| Crystal | Symmetry | Theory | Result | experimental value |
|---|---|---|---|---|
| CdS4Sc2 | Fd-3m, no. 227 | SCAN | lattice constant a 10.751 Å | a = 10.733 Å (spinel) |
| B2 AgSc | - | r2SCANh | lattice constant a 3.415 Å | a = 3.412 Å (experimental lattice constant quoted from earlier work) |
| B20 AlPt | - | B3LYP | lattice constant a 4.930 Å | a = 4.855 Å (B20) |
| Ge3O11Pb5 | P3, no. 143 | B3LYP | lattice constant a 10.522 Å; lattice constant c 11.021 Å | a = 10.229, c = 10.663 Å (298 K, diffraction) |
| NiSc | Pm-3m, no. 221 | MS2 | lattice constant a 3.141 Å | a = 3.171 Å (CsCl type) |
| CdCl2-type Cl2Fe | - | HSE06 hybrid DFT | lattice constant a 3.612 Å; lattice constant c 19.899 Å | a = 3.593, c = 17.58 Å (lawrencite, 298 K, X-ray diffraction) |
| A15 AuNb3 | - | BLYP | lattice constant a 5.313 Å | a = 5.21 Å (A15) |
| V2AlC MAX phase | P63/mmc | revPBE | lattice constant a 2.919 Å; lattice constant c 13.201 Å | a = 2.91, c = 13.1 Å (MAX phase, single crystal) |
| orthorhombic AlO3Y | - | r2SCAN meta-GGA | lattice constant a 5.326 Å; lattice constant b 7.378 Å; lattice constant c 5.180 Å | a = 5.329, b = 7.37, c = 5.178 Å (single crystal, single-crystal X-ray diffraction, on the paper's own axes) |
| ZrTe3O8 | Ia-3 | BLYP | lattice constant a 11.859 Å | a = 11.308 Å (293 K, diffraction) |
| cubic perovskite BaIrO3 | - | vdW-DF-cx | lattice constant a 4.013 Å | a = 4.101 Å (diffraction) |
| HoVO4 | I41/amd | rVV10 | lattice constant a 7.161 Å; lattice constant c 6.335 Å | a = 7.123, c = 6.289 Å (zircon, powder XRD) |
| AgSbO3 | Fd-3m | HSE06 hybrid DFT | lattice constant a 10.290 Å | a = 10.244 Å (298 K, diffraction) |
| MgCu2-type Al2Ca | - | revTPSS | lattice constant a 7.955 Å | a = 8.02 Å (C15 Laves) |
| orthorhombic C3Cr7 | - | optB88-vdW | lattice constant a 4.512 Å; lattice constant b 6.881 Å; lattice constant c 12.080 Å | a = 4.526, b = 7.01, c = 12.142 Å (diffraction, on the paper's own axes) |
| bcc Fe | Im-3m, no. 229 | r2SCAN meta-GGA | lattice constant a 2.861 Å | a = 2.86 Å |
| hexagonal B2Re | - | optB86b-vdW | lattice constant a 2.905 Å; lattice constant c 7.495 Å | a = 2.899 Å (hexagonal B2Re, synchrotron powder XRD) |
| vysotskite (PdS) | P42/m | DFT-LDA | lattice constant a 6.350 Å; lattice constant c 6.531 Å | a = 6.443, c = 6.623 Å (tetragonal) |
| BiCuOSe | P4/nmm, no. 129 | optB86b-vdW | lattice constant a 3.929 Å; lattice constant c 8.993 Å | a = 3.921, c = 8.913 Å (298 K) |
| inverse spinel Fe2NiO4 | Imma, no. 74 | vdW-DF-cx | lattice constant a 5.790 Å; lattice constant b 5.887 Å; lattice constant c 8.227 Å | - |
| CHf2Sn MAX phase | - | HSE06+D3 | lattice constant a 3.268 Å; lattice constant c 14.388 Å | a = 3.32, c = 14.388 Å |
| Ba4Au3Ge20 | Pm-3n | AM05 | lattice constant a 10.791 Å | a = 10.799 Å (diffraction) |
| AlC3Ta4 MAX phase | - | DFT (PBE) | lattice constant a 3.103 Å; lattice constant c 24.674 Å | a = 3.087, c = 23.7 Å (β (413 MAX phase)) |
| chalcopyrite P2SiZn | I-42d, no. 122 | HSEsol | lattice constant a 5.357 Å; lattice constant c 10.408 Å | a = 5.4, c = 10.441 Å (chalcopyrite, 298 K) |
| NaCl-type HLi | - | AM05 | lattice constant a 4.005 Å | a = 4.085 Å (rock salt, X-ray diffraction) |
| Heusler HfInPd2 | - | DFT (PBE) | lattice constant a 6.595 Å | a = 6.53 Å (polycrystal, powder XRD) |
| Tl2TeBr6 | P4/mnc | LAK | lattice constant a 7.482 Å; lattice constant c 11.217 Å | a = 7.468, c = 10.682 Å (diffraction) |
| jamesonite FePb4S14Sb6 | - | r2SCAN+D4 | lattice constant a 4.058 Å; lattice constant b 19.207 Å; lattice constant c 15.644 Å; cell angle β 91.95 degrees | - |
| Bi4O3(BO3)2 | P21/c | r2SCAN meta-GGA | lattice constant a 11.140 Å; lattice constant b 6.635 Å; lattice constant c 11.083 Å; cell angle β 90.89 degrees | - |
| F6K3Y | P2_1/c, no. 14 | r2SCAN meta-GGA | lattice constant a 6.291 Å; lattice constant b 6.570 Å; lattice constant c 10.805 Å; cell angle β 124.17 degrees | a = 6.338, b = 6.543 Å (single crystal, single-crystal X-ray diffraction, on the paper's own axes) |
| AuCd-type MoPt | - | r2SCAN+rVV10 | lattice constant a 4.465 Å; lattice constant b 2.721 Å; lattice constant c 4.937 Å | a = 4.475, b = 2.729, c = 4.914 Å (on the paper's own axes) |
| 1T-Se2V | - | r2SCAN-L | lattice constant a 3.427 Å; lattice constant c 6.368 Å | a = 3.361, c = 6.101 Å (X-ray diffraction) |